First-principles data

Formula & Symmetry & System & Functional & Remark & Volume per atom [Å^3/atom] & observed \\
\hline
Sr2IrVO6 & I4/m & +3% biaxial strain in the (110) plane & PET-OMAD-S+D3(BJ) (machine-learned potential) & - & 12 & - \\
MnZnO2 & Pmc2_1 & - & optB88-vdW & - & 13 & - \\
CsPbBr2I & P4/mmm & biaxial ε∥ = +1.6%, (100) plane & PET-OMat-S (machine-learned potential) & - & 48 & - \\
Fe4SnSi3 & R3 & - & LDA & - & 12 & - \\
CdTiAs2 & R3m & - & PBEsol & doubtful & 25 & - \\
InAl3O6 & Cm & - & PBE & - & 11 & - \\
HfWC2 & R-3m & - & r2SCAN & - & 11 & - \\
HfZrGe2O8 & P2 & - & MACE-MPA-0 (machine-learned potential) & - & 11 & - \\
B1 barium sulphide & - & -2% uniaxial deformation along [001] & PET-MAD-S 1.6 (machine-learned potential) & - & 33 & unstrained BaS (Fm-3m): volume 32.58 Å³/atom (diffraction) \\
YSc2AlN4 & I4/mmm & -2.4% uniaxial deformation along [001] & PET-MAD-S 1.6 (machine-learned potential) & - & 11 & - \\
Al2B3N4Sb & Cm & P = 4.5 GPa & rev-vdW-DF2 & - & 11 & - \\
Re3N2S3 & P-62m & - & PET-OMAD-S (machine-learned potential) & - & 12 & - \\
Hg2Co2OF6 & I4_1/amd & - & PBE+U & - & 14 & - \\
Sc5Ga2N7 & R-3m & - & PET-MAD-S 1.6 (machine-learned potential) & - & 11 & - \\
zinc(II) sulfide & P6_3mc & biaxial ε∥ = +3%, (0001) plane & Stillinger-Weber (force field) & - & 20 & unstrained ZnS (10-layer polytype, P63mc): volume 19.76 Å³/atom (diffraction) \\
Ag2CuSn & Pmm2 & +2% biaxial strain in the (001) plane & MACE-MPA-0 (machine-learned potential) & - & 18 & - \\
BaCu2O2 & I4_1/amd & biaxial ε∥ = -1.5%, (100) plane & CHGNet 0.3.0 (machine-learned potential) & - & 17 & unstrained BaCu2O2 (I41/amd): volume 16.48 Å³/atom (diffraction) \\
Cd6S2Se3Te & P3m1 & - & r2SCAN & - & 29 & - \\
hafnium diselenide & P4_2/mnm & - & PBEsol & - & 25 & - \\
MgSr2TeO6 & P4/mmm & P4/mmm order with 33% unlike pairs & PET-OMAD-S (machine-learned potential) & - & 13 & - \\
titanium mononitride & - & biaxial ε∥ = +1.5%, (001) plane & PET-OMat-S (machine-learned potential) & - & 10 & unstrained TiN (Fm-3m): volume 9.51 Å³/atom (diffraction) \\
Ta3Nb5N8 & P3m1 & biaxial ε∥ = -2.4%, (0001) plane & MACE-MPA-0 (machine-learned potential) & - & 11 & - \\
GeSb2SeTe3 & Cm & biaxial ε∥ = -2%, (010) plane & LDA & - & 28 & - \\
InGaS2 & P-6m2 & - & vdW-DF-cx & - & 24 & - \\
Mo4Se5S3 & Cm & +1% uniaxial deformation along [010] & rev-vdW-DF2 & - & 20 & - \\
WTe3O12 & Pmm2 & - & LDA & - & 11 & - \\
TaNbN2 & P-6 & - & PBE & - & 12 & - \\
nickel titanium & P4/nmm & P = 7.5 GPa & WC & - & 13 & TiNi (P21/m) at ambient pressure: volume 13.70 Å³/atom (diffraction) \\
AlB3N2P2 & R3m & - & MACE-MPA-0 (machine-learned potential) & - & 10 & - \\
HfSn3Se8 & Cmmm & P = 2 GPa & CHGNet 0.3.0 (machine-learned potential) & doubtful: it relaxed to a cell whose proportions differ from the given one's by over 8% & 26 & - \\
In2AlN3 & P3m1 & - & LDA & - & 13 & - \\
Ce2YO3 & P-3m1 & - & PBE & - & 15 & - \\